Computed values

r2SCAN meta-GGA gives α-As2Se3 a net spin moment of 0.00 μB per atom.
HSE06 hybrid DFT predicts that monoclinic Y2HfO5 (space group C2/m) has a theoretical smallest direct band-gap energy Eg,dir of 5.17 eV and a D_calc of 6.67 g/cm³.
HSE06 hybrid DFT predicts that monoclinic TlGaCr2O8 (space group C2/m) has a theoretical smallest direct band-gap energy Eg,dir of 3.51 eV.
DFT (PBE) gives orthorhombic TiFeP (space group Pnma) a formation energy per atom of -1.08 eV/atom.
r²SCANh gives tetragonal NaSnTeI (space group P4/mmm) a r²SCANh bandgap Eg of 0.73 eV.
In experiments on BaZnGe (P63/mmc), the volume is 27.68 Å³/atom (diffraction). r2SCAN meta-GGA gives hexagonal BaZnGe (space group P-6m2) a cell volume per atom of 27.5 A^3/atom.
r2SCAN meta-GGA gives rhombohedral Co2IO6 (space group R3) a formation energy per atom of -0.76 eV/atom.
r2SCAN meta-GGA gives Sr2OsH6 (space group Fm-3m) a H2 release energy of 2.06 eV per molecule and a mass loss as H2 in the first decomposition step of 1.63 %.